According to HSE06+D3, trigonal FeBr2 [P-3m1] (remark: D3 may have made this false; in its own antiferromagnetic order) has a magnetic moment per atom of 0.0 μB per atom. As measured, it has a saturation moment per atom of 1.416 μB (in a saturating field, 4.2 K, magnetization above the metamagnetic transition at 3.15 T).
At the vdW-DF-cx level, double perovskite Ba2NiWO6 (remark: in its own antiferromagnetic order) shows a magnetic moment per atom of 0.0 μB per atom.
At the LDA level, cubic perovskite KMnF3 (remark: in its own antiferromagnetic order) shows a magnetic moment per atom of 0.0 μB per atom.
According to vdW-DF-cx, fcc Ir has a magnetic moment per atom of 0.0 μB per atom.
At the RPBE level, BiCu3O2(SeO3)2Cl [Pmmn] (remark: in its own antiferromagnetic order) shows a magnetic moment per atom of 0.0 μB per atom.
At the vdW-DF3-opt2 level, infinite-layer LaNiO2 (remark: in its own antiferromagnetic order) shows a magnetic moment per atom of 0.0 μB per atom.
According to PBE0, Ni2ZrAl [Fm-3m] has a magnetic moment per atom of 0.0 μB per atom.
According to r2SCAN+D3, Mo5Ge3 [P63/mcm] has a magnetic moment per atom of 0.0 μB per atom.
According to HSEsol, monoclinic MnB4 [P21/c] (remark: in its own antiferromagnetic order) has a magnetic moment per atom of 0.0 μB per atom.
At the PBE0 level, B2 TiCo [Pm-3m] shows a magnetic moment per atom of 0.5 μB per atom.
At the r2SCAN+D4 level, tetragonal Zr2Co [I4/mcm] (remark: in its own antiferromagnetic order) shows a magnetic moment per atom of 0.0 μB per atom.
At the r2SCAN+D4 level, MAX-phase V2GeC shows a magnetic moment per atom of 0.0 μB per atom.
According to PBE+U, trigonal Ba3NiTa2O9 [P-3m1] (remark: in its own antiferromagnetic order) has a magnetic moment per atom of 0.0 μB per atom.
At the r²SCAN level, alpha-Tb (remark: in its own antiferromagnetic order; 4f moments left out) shows a magnetic moment per atom of 0.0 μB per atom. In the lab, it shows a saturation moment per atom of 9.24 μB (extrapolated to 0 K).
According to vdW-DF3-opt2, Mn3B4 [Immm] has a magnetic moment per atom of 0.3 μB per atom.
At the revPBE level, Fe3P [I-4] shows a magnetic moment per atom of 1.5 μB per atom. In experiments on Fe3P (I-4), the saturation moment per atom is 1.35 μB.
According to rVV10, C15 YFe2 has a magnetic moment per atom of 1.0 μB per atom. As measured, it has a saturation moment per atom of 0.97 μB.
According to OFR2, monoclinic MnPS3 [C2/m] (remark: in its own antiferromagnetic order) has a magnetic moment per atom of 0.0 μB per atom.
At the r2SCAN+rVV10 level, B20 MnSi shows a magnetic moment per atom of 1.0 μB per atom. Experiment gives it a saturation moment per atom of 0.2 μB (B20, spontaneous moment per Mn; helimagnetic in zero field).
At the HSEsol level, pyrite-type RhSe2 shows a magnetic moment per atom of 0.0 μB per atom.
At the optB88-vdW level, pseudo-hollandite TlCr5Se8 shows a magnetic moment per atom of 0.2 μB per atom.
According to PBEsol, trigonal EuCd2P2 [P-3m1] has a magnetic moment per atom of 1.4 μB per atom. Measurements on EuCd2P2 (P-3m1) find a saturation moment per atom of 1.38 μB (trigonal CaAl2Si2-type, 1.8 K, magnetometry).
According to PBE, cubic Laves phase GdRh2 has a magnetic moment per atom of 2.3 μB per atom. Experiment gives it a net moment of 2.33 μB/atom (roughly, by magnetic measurements).
At the BEEF-vdW level, cubic CeIn3 [Pm-3m] (remark: in its own antiferromagnetic order) shows a magnetic moment per atom of 0.0 μB per atom.
According to optB86b-vdW, B2 ZrRu [Pm-3m] has a magnetic moment per atom of 0.0 μB per atom.
According to PBE0, H-phase Ti2AlC has a magnetic moment per atom of 0.1 μB per atom.
According to revTPSS, cubic GaMo4S8 [F-43m] has a magnetic moment per atom of 0.1 μB per atom.
According to r2SCAN+D4, triclinic Fe2B2O5 [P-1] (remark: in its own antiferromagnetic order) has a magnetic moment per atom of 0.0 μB per atom.
At the rVV10 level, inverse spinel Fe2TiO4 [Imma] shows a magnetic moment per atom of 0.0 μB per atom. Experiment gives Fe2TiO4 (ulvöspinel, Fd-3m) a saturation moment per atom of 0.029 μB (in a saturating field, approximate; weak net moment of a nominal antiferromagnet).
At the HSEsol level, CuAl2-type FeGe2 (remark: in its own antiferromagnetic order) shows a magnetic moment per atom of 0.0 μB per atom.
At the revPBE level, Heusler Ni2NbAl shows a magnetic moment per atom of 0.0 μB per atom.
At the BEEF-vdW level, tetragonal Tl2Ba2CaCu2O8 [I4/mmm] shows a magnetic moment per atom of 0.0 μB per atom.